We ran RPBE on rock-salt SrO (Fm-3m) and found that its bulk modulus is 76 GPa. When it is measured, the bulk modulus is 91 GPa (powder, high-pressure X-ray diffraction). We ran HSE06 hybrid DFT on Ba8S15Sn4 (Pca2_1) and found that its lattice constant a is 28.890 Å, its lattice constant b is 8.640 Å and its lattice constant c is 25.519 Å. We ran r2SCAN+rVV10 on B27 iron monoboride and found that its elastic constant C33 is 470 GPa, its elastic constant C44 is 194 GPa and its elastic constant C66 is 200 GPa. We ran rev-vdW-DF2 on zirconium silicon sulfide (ZrSiS) (P4/nmm) and found that its isotropic shear modulus is 93.9 GPa, its isotropic Young's modulus is 228 GPa, its isotropic Poisson's ratio is 0.216, its elastic constant C11 is 261 GPa, its elastic constant C12 is 75.0 GPa and its elastic constant C13 is 78.7 GPa. We ran optB88-vdW on rock-salt europium selenide (Fm-3m) (remark: without LO-TO splitting) and found that its top optical phonon is 140 cm-1. Experimentally, EuSe (Fm-3m) has a zone-centre TO phonon of 130 cm⁻¹ (cubic, 4.2 K, Raman scattering). We ran DFT (PBEsol) on double perovskite cesium sodium iron chloride and found that its lattice constant a is 10.263 Å. Measurements on Cs2NaFeCl6 (Fm-3m) find a = 10.278 Å (30 K, neutron powder diffraction). We ran DFT (PBEsol) on α-niobium dioxide and found that its electronic permittivity is 14.5. Measurements on it find an electronic permittivity of 7.2 (low-temperature phase (distorted rutile), in the basal plane, 298 K, IR reflectance oscillator fit). We ran MS2 on K3NaSe8Sn3 (P4/nbm) and found that its lattice constant a is 8.199 Å and its lattice constant c is 13.818 Å. When BrCdHgS (Cmmm) is calculated with revTPSS, the energy of formation is -0.2 eV/atom. We ran r2SCAN meta-GGA on cubic mercuric fluoride and found that its energy of formation is -1.6 eV/atom. In the lab, it shows a formation enthalpy of -422.6 kJ/mol (cubic, 298 K). We ran r2SCAN meta-GGA on CaN2Zn2 (P-3m1) and found that its calculated band gap is 1.1 eV. In the lab, CaN2Zn2 (P-3m1) shows a band gap of 1.9 eV (crystalline CaN2Zn2, powder, 300 K, optical absorption). When potassium chromate (K2CrO4) (Pnma) is calculated with B3LYP, the energy of formation is -2.1 eV/atom. Measurements on it find a formation enthalpy of -331.2 kcal/mol (298 K).